HSE06@PBE predicts that trigonal ordered Hg₀.₅Cd₀.₅S (#156) (in the unit cell of HgZnS₂) has a computed energy gap of 1.38 eV.
hybrid DFT (HSE06) predicts that trigonal carborundum (SiC) (#156) (P = 2.5 GPa) has a computed energy gap of 2.68 eV. As measured, SiC (phase not stated) at ambient pressure has a band gap of 3.25 eV.
PBE0@PBE predicts that B1 potassium fluoride has a computed energy gap of 9.20 eV. In experiments on it, the band gap is 10.8 eV (rock salt, mostly low-temperature values).
DFT-LDA predicts that CaMg2Sb2 (P-3m1) (-1.5% biaxial strain in the (0001) plane) has a computed energy gap of 0.94 eV.
LDA+SOC predicts that BaSe (Fm-3m) (on the lattice of BaS) has a computed energy gap of 1.43 eV. As measured, unstrained BaSe (Fm-3m) has a band gap of 3.6 eV.
DFT-LDA predicts that magnesium metagermanate ilmenite has a computed energy gap of 3.91 eV. As measured, MgGeO3 (Pbca) has an optical gap of 5.68 eV (polycrystal, 295 K, diffuse reflectance).
B3LYP gives cubic barium difluoride (uniaxial [001] strain of -1.2%) a computed energy gap of 9.09 eV. As measured, unstrained BaF2 (Fm-3m) has a band gap of 10.59 eV.
DFT (PBEsol) predicts that rutile tin(IV) oxide (-4.5% biaxial (001) strain at constant perpendicular cell length) has a computed energy gap of 1.85 eV. Experimentally, SnO2 (P42/mnm) has a band gap of 3.6 eV (n-type).
DFT (PBEsol) gives trigonal InAl₂P₂N (#156) a computed energy gap of 0.00 eV.
hybrid DFT (HSE06) predicts that zinc-blende aluminum monophosphide has a computed energy gap of 2.31 eV. Experiment gives it a band gap of 2.45 eV (zincblende, 298 K, indirect).
HSEsol gives rock-salt barium monotelluride (#225) (biaxial ε∥ = +1%, (001) plane) a computed energy gap of 2.21 eV.
SCAN gives cubic ZrPtGe (#216) (biaxial ε∥ = -2%, (111) plane) a computed energy gap of 1.37 eV.
hybrid DFT (HSE06) predicts that 2H-zinc monosulfide (biaxial ε∥ = +1%, (0001) plane) has a computed energy gap of 3.53 eV. When unstrained ZnS (2H, P63mc) is measured, the band gap is 3.91 eV (2 K, gap at Gamma).
DFT (PBEsol) gives tetragonal GaAl₂P₃ (#119) (+1.6% axial strain along [001] at fixed cross-section) a computed energy gap of 1.43 eV.
hybrid DFT (HSE06) gives zinc telluride (ZnTe) (biaxial ε∥ = -1%, (110) plane) a computed energy gap of 2.28 eV. Measurements on unstrained ZnTe (F-43m) find a band gap of 2.3 eV (300 K).
HSE06@PBE predicts that monoclinic GaAl₂P₂As (#8) has a computed energy gap of 2.16 eV.
HSEsol gives rhombohedral Cd₂TiSnO₆ (#146) a computed energy gap of 3.65 eV.
DFT (PBEsol) gives Ti2InC (P63/mmc) (at 5 GPa) a computed energy gap of 0.00 eV. When Ti2InC (P63/mmc) at ambient pressure is measured, the band gap is 0 eV (a metal, no gap).
HSE03 predicts that hexagonal boron nitride (BN) (#187) (biaxial ε∥ = -1.5%, (0001) plane) has a computed energy gap of 5.51 eV. Experimentally, unstrained BN (P-6m2) has an optical gap of 6.04 eV (deep-UV cryogenic micro-photoluminescence of the exciton).
DFT (PBE) gives trigonal AlWCO (#156) (in the unit cell of AlWCN) a computed energy gap of 0.00 eV.
PBE0 predicts that cubic diamond (carbon) has a computed energy gap of 6.09 eV. In experiments on C (Fd-3m), the band gap is 5.5 eV (diamond).
HSEsol gives hexagonal Na3Sb (P63/mmc) a computed energy gap of 1.02 eV. Experimentally, it has a band gap of 1.1 eV (α).
DFT (r2SCAN) gives cubic GeIn (#221) (in the unit cell of PdIn) a computed energy gap of 0.00 eV.
GW (G0W0@PBEsol) predicts that trigonal YAlN₂ (#156) (biaxial ε∥ = -1%, (0001) plane) has a computed energy gap of 2.69 eV.
GW (G0W0@PBE) predicts that NaCl-type rubidium iodide has a computed energy gap of 5.96 eV. As measured, it has a band gap of 6.1 eV (rocksalt).
PBE+SOC predicts that CuAu-ordered Ga₀.₅Al₀.₅N has a computed energy gap of 2.84 eV.
HSE06@PBE gives cubic cadmium difluoride (biaxial ε∥ = +1.6%, (001) plane) a computed energy gap of 5.01 eV. When unstrained CdF2 (cubic fluorite, Fm-3m) is measured, the band gap is 8.0 eV.
hybrid DFT (HSE06) predicts that magnesium monoxide (MgO) (-1.5% biaxial (001) strain at constant perpendicular cell length) has a computed energy gap of 6.73 eV. In the lab, unstrained MgO (magnesia, Fm-3m) shows a band gap of 7.8 eV.
LDA (VWN) gives HfZrC2 (P-6m2) a computed energy gap of 0.00 eV.
B3LYP gives gallium monoarsenide (GaAs) a computed energy gap of 1.47 eV. As measured, it has a band gap of 1.42 eV (298 K, direct).
GW (G0W0@PBE) predicts that rock-salt caesium chloride (#225) has a computed energy gap of 7.58 eV. As measured, CsCl (Pm-3m) has a band gap of 8.2 eV.
DFT (PBEsol) predicts that AlSb (F-43m) has a computed energy gap of 1.13 eV. In the lab, it shows a band gap of 1.65 eV (300 K).